At the GGA-PBE level, triclinic La4Mn3HfO12 [P-1, No. 2] shows a magnetic moment per atom of 0.00 Bohr magnetons per atom.
At the r²SCAN+rVV10 level, tetragonal FrAgAt2 [I4/mcm, No. 140] shows a magnetic moment per atom of 0.00 Bohr magnetons per atom.
At the r²SCAN level, tetragonal NaRu2P2 [I4/mmm, No. 139] shows a crystal density of 6.15 g cm⁻³, an energy relative to competing phases of -39 meV/atom, an E_coh of 4.79 eV per atom and a DOS at the Fermi level of 0.47 per eV per atom.
According to PBE0, RbBiF6 [P42/m] has a volume of 20.2 A^3/atom. In experiments on RbBiF6 (R-3), the volume is 16.93 Å³/atom (diffraction).
At the r²SCAN+rVV10 level, orthorhombic TlVO3 [Pbcm, No. 57] shows a magnetic moment per atom of 0.00 Bohr magnetons per atom.
At the r²SCAN level, VI2 [Pbcn] shows a heat of formation of -0.77 eV per atom. Experiment gives VI2 (P-3m1) a formation enthalpy of -0.869 eV/atom (298 K).
At the r²SCAN+U level, orthorhombic CaMnO3 [Fddd, No. 70] shows a largest atom-resolved magnetic moment of 2.65 μ_B, a saturation magnetization of 0.00 T and a FM stabilisation energy against the most favourable competing order of -15 meV per magnetic atom. Measurements on CaMnO3 (Pnma) find an ordered moment of 2.6 μB (for Mn).
At the r²SCAN+D3 level, orthorhombic KCu2VS4 [Ama2, No. 40] shows a volume of 21.3 A^3/atom.